Formula	Space group	System	Functional	Computed direct band gap [eV]	experimental value
trigonal SrBa2Si6N2O12	P3	-	HSE06@PBE	6.581	-
cubic TaBiBa2O6	Fm-3m	+3% uniaxial strain along [111], other dimensions held	HSE06@PBE	3.757	TaBiBa2O6 (R-3): band gap 3.2 eV (film, 40 nm, optical absorption)